DFT results

Crystal & Symmetry & observed & Method & Remark & Highest optical phonon frequency at Γ [cm⁻¹] \\
\hline
MoOF3 & Cm & - & r²SCAN+U+rVV10 & without LO-TO splitting & 891 \\
Cs$_{2}$CdTe$_{2}$ & Ibam & - & r²SCAN+rVV10 & without LO-TO splitting & 156 \\
ZrO$_{2}$ & P4/n & ZrO2 (monoclinic, P21/c): highest zone-centre phonon 757 cm⁻¹ (highest Raman-active mode, Raman spectroscopy) & r²SCAN & has imaginary modes; without LO-TO splitting & 707 \\
HfVF$_{6}$ & Fm-3m & - & r²SCAN+U & has imaginary modes; without LO-TO splitting & 659 \\
La$_{6}$Al$_{2}$GeS$_{14}$ & P3 & - & r²SCAN & without LO-TO splitting & 485 \\
CuFeAlO4 & P21 & - & r²SCAN+U & without LO-TO splitting & 745 \\
Tl2TiF6 & P-3m1 & - & r²SCAN & without LO-TO splitting & 590 \\
RbCuCl$_{3}$ & P6$_{3}$/mmc & - & r²SCAN+rVV10 & has imaginary modes; without LO-TO splitting & 268 \\
Y$_{2}$(SeO$_{4}$)$_{3}$ & R-3c & - & r²SCAN & has imaginary modes; without LO-TO splitting & 1004 \\
Mn(OH)Cl & Pnma & - & r²SCAN+U+rVV10 & without LO-TO splitting & 3740 \\
defect chalcopyrite HgIn2Te4 & I-4 & - & r²SCAN+rVV10 & without LO-TO splitting & 178 \\
SnP$_{2}$Se$_{3}$S$_{3}$ & R3 & - & r²SCAN+rVV10 & without LO-TO splitting & 543 \\
Cu$_{2}$SiSe$_{3}$ & Cmc2$_{1}$ & - & r²SCAN & without LO-TO splitting & 430 \\
rynersonite (CaTa$_{2}$O$_{6}$) & - & - & r²SCAN & without LO-TO splitting & 906 \\
Mn2FeReO6 & P21/c & - & PBEsol+U & without LO-TO splitting & 725 \\
TbInO$_{3}$ & P6$_{3}$cm & highest zone-centre phonon 609.8 cm⁻¹ (hexagonal ferroelectric, single crystal, 20 K, polarized Raman scattering) & r²SCAN & without LO-TO splitting & 643 \\
NH$_{4}$MnPO$_{4}$·H$_{2}$O & Pnma & - & r²SCAN+U+rVV10 & has imaginary modes; without LO-TO splitting & 3568 \\
LaGe$_{3}$ & R-3m & - & r²SCAN & has imaginary modes; without LO-TO splitting & 218 \\
Mg$_{2}$RhIrO$_{6}$ & R3 & - & r²SCAN & without LO-TO splitting & 631 \\
Zn$_{4}$O$_{3}$S & I-42m & - & r²SCAN & without LO-TO splitting & 500 \\
C$_{10}$H$_{12}$FeN$_{6}$O$_{2}$PdS$_{4}$ & P-1 & - & r²SCAN+rVV10 & without LO-TO splitting & 3184 \\
BaZnP$_{2}$O$_{7}$ & P-1 & - & r²SCAN & without LO-TO splitting & 1221 \\
BaEr$_{2}$S$_{4}$ & Pnma & - & r²SCAN & without LO-TO splitting & 329 \\
Ag2CdSiTeSe3 & Cm & - & r²SCAN+rVV10 & without LO-TO splitting & 407 \\
CaIn$_{2}$As$_{2}$O$_{7}$ & R32 & - & r²SCAN & has imaginary modes; without LO-TO splitting & 860 \\
Na3BN2 & P21/c & - & r²SCAN & without LO-TO splitting & 1681 \\
LaMg2Ni & Cmcm & - & r²SCAN & without LO-TO splitting & 263 \\
SrCa4Se5 & C2/m & - & r²SCAN+rVV10 & without LO-TO splitting & 230 \\
YB$_{4}$ & P4/mbm & - & r²SCAN & without LO-TO splitting & 1235 \\
AuInS$_{2}$ & P6$_{3}$/mmc & - & r²SCAN & without LO-TO splitting & 420 \\
CdCl2 & R-3m & - & r²SCAN+rVV10 & without LO-TO splitting & 233 \\
Ag$_{2}$HgGeTeS$_{3}$ & Cm & - & r²SCAN+rVV10 & without LO-TO splitting & 377 \\